First-principles data

With r2SCAN+rVV10, we obtain for MgAl2Se4 (R-3m) a cell volume per atom of 24.0 A^3/atom.
Calculations on Sr4Ca11MgO16 (I4/mmm) with r2SCAN0 yield a cell volume per atom of 14.3 A^3/atom.
Calculations on Mg3Pd3Au2 (Pbam) with r²SCAN yield a cell volume per atom of 16.0 A^3/atom.
With r²SCAN, we obtain for InTe3 (Im-3) a cell volume per atom of 38.5 A^3/atom.
With r²SCAN, we obtain for Zr3InN (Cmcm) a cell volume per atom of 18.5 A^3/atom.
With r²SCAN, we obtain for Y2Ti3O9 (Pmc21) a cell volume per atom of 11.7 A^3/atom.
With r²SCAN, we obtain for La2NiSi2 (C2/m) (spin-unpolarized) a cell volume per atom of 22.4 A^3/atom.
With r²SCAN, we obtain for BaCaHg2 (Fm-3m) a cell volume per atom of 31.7 A^3/atom.
Calculations on UZrC2 (R-3m) with PBEsol yield a cell volume per atom of 13.7 A^3/atom.
With r²SCAN, we obtain for lanthanum cuprate (Cmce) a cell volume per atom of 13.6 A^3/atom. In the lab, it shows a volume of 13.63 Å³/atom (diffraction).
Calculations on TaPt12Ag3 (P4/mmm) with r²SCAN yield a cell volume per atom of 15.6 A^3/atom.
Calculations on Sr4Mg3Au (P4/mmm) with r²SCAN yield a cell volume per atom of 34.1 A^3/atom.